formula, space group, case, measured, functional, remark, result
NiH, Fm-3m, -, -, DFT-PBEsol, -, volume per atom 6.2 Å^3/atom
SrMg2N2, P-3m1, +0.8% biaxial strain in the (0001) plane, -, DFT-PBEsol, -, isotropic aggregate V_P 7.101 km s⁻¹; shear sound speed (polycrystalline) 4.375 km s⁻¹; Debye temperature from elastic wave velocities 590.9 K
In2ScN3, P-3m1, -, -, DFT (LDA), doubtful, hole effective mass m_h* harmonically averaged over directions 0.419 m_e
L21 AlNi2Hf, -, -, Debye temperature = 287 K (Heusler), PET-OMAD-S (machine-learned potential), -, isotropic aggregate V_P 4.759 km s⁻¹; shear sound speed (polycrystalline) 2.200 km s⁻¹; Debye temperature from elastic wave velocities 308.6 K
Ti2TaC3, P-3m1, -, -, DFT (r2SCAN), -, volume per atom 10.5 Å^3/atom
NaCl-type caesium fluoride, -, at 2 GPa, -, DFT-PBEsol, -, electron effective mass 0.57 m_e
hcp magnesium metal, -, -, -, RPBE, -, resistivity–mean free path product in the basal plane 9.947 10⁻¹⁶ Ω m²; (ρλ)_c 8.954 10⁻¹⁶ Ω m²
chromium metal, Im-3m, at 8 GPa, "Cr (Im-3m) at ambient pressure: C11 = 350 GPa (single crystal, 293 K), C12 = 67.8 GPa (single crystal, 300 K); Cr (bcc, Im-3m) at ambient pressure: shear modulus = 117 GPa, Young's modulus = 279 GPa", DFT-PBE, -, density of states within about 0.2 eV of the Fermi energy 0.682 states/eV per atom; average band velocity magnitude at E_F 5.334 10⁵ m/s; Hill shear modulus 134.9 GPa; isotropic Young's modulus in the Voigt–Reuss–Hill (VRH) scheme 350.6 GPa; elastic stiffness coefficient c11 540.9 GPa; elastic stiffness coefficient c12 167.8 GPa